First-principles data

We ran HISS+SOC on a (010)-oriented film of lithium thallium chloride Li2TlCl3 (about 8 Å thick (on the ordered crystal's own axes), with In for the outermost Tl) and found that its valence band maximum below the vacuum level is 7.11 eV.
When a 2D slab of tungsten molybdenum sulfide WMoS4 in Cm (2 layers) is calculated with MVS (remark: doubtful), the valence band maximum below the vacuum level is 5.73 eV.
We ran r2SCAN+rVV10 on the (110) face of vanadium nitride VN in I4_1md (4.7 Å film) and found that its valence band maximum below the vacuum level is 3.39 eV.
When the (11-20) surface of Pd2TeSe6 in P-31m (10.1 Å film) is calculated with DFT (r2SCAN), the valence band maximum below the vacuum level is 5.20 eV.
We ran hybrid DFT (HSE06) on the (001) face of zinc tantalum oxide ZnTa2O6 in P4_2/mnm (18.3 Å film) and found that its valence band maximum below the vacuum level is 8.18 eV.
When the (100) surface of SnGeSSe in Pmmn (4.0 Å film) is calculated with DFT (LDA), the valence band maximum below the vacuum level is 4.99 eV.
We ran DFT (LDA) on the (110) face of magnesium cadmium oxide MgCd4O5 in I4/mmm (9.3 Å film) and found that its valence band maximum below the vacuum level is 4.93 eV.
We ran WC on the (110) face of lithium thallium selenide LiTlSe2 in I-42d (8.4 Å film) and found that its valence band maximum below the vacuum level is 5.88 eV.
When the (11-20) surface of HgInPSe in R3m (10.5 Å film) is calculated with BEEF-vdW, the valence band maximum below the vacuum level is 5.56 eV.
When a 2D slab of TiSnS3Se is calculated with hybrid DFT (HSE06) (remark: doubtful), the valence band maximum below the vacuum level is 6.52 eV.
We ran WC on the (010) surface of BaAuBiSe3 in P21/m (4.2 Å film) (remark: doubtful: the cells may differ in a second way, such as a distortion that only some of them made, so their differences needn't come from the stated change) and found that its valence band maximum below the vacuum level is 4.58 eV.
When the (001) face of lithium calcium arsenide LiCaAs in Pnma (3.9 Å film) is calculated with DFT (LDA), the valence band maximum below the vacuum level is 3.05 eV.
When a sheet of ZrS2 in R-3m (3 layers) is calculated with DFT (LDA), the valence band maximum below the vacuum level is 6.44 eV. Measurements on ZrS2 (P-3m1) find an ionisation energy of 6.9 eV (single crystal, (001) face, photoemission threshold).
We ran HSE06+D3 on a 2D slab of Sb2SeTe2 in P2/m (1 layer) and found that its valence band maximum below the vacuum level is 5.36 eV.
We ran DFT (LDA) on the (110) face of rubidium mercury oxide Rb2HgO2 in I4/mmm (11.6 Å film) and found that its valence band maximum below the vacuum level is 4.18 eV.
When the (110) face of Al2CO in I-42d (7.8 Å film) is calculated with GAM, the valence band maximum below the vacuum level is 4.86 eV.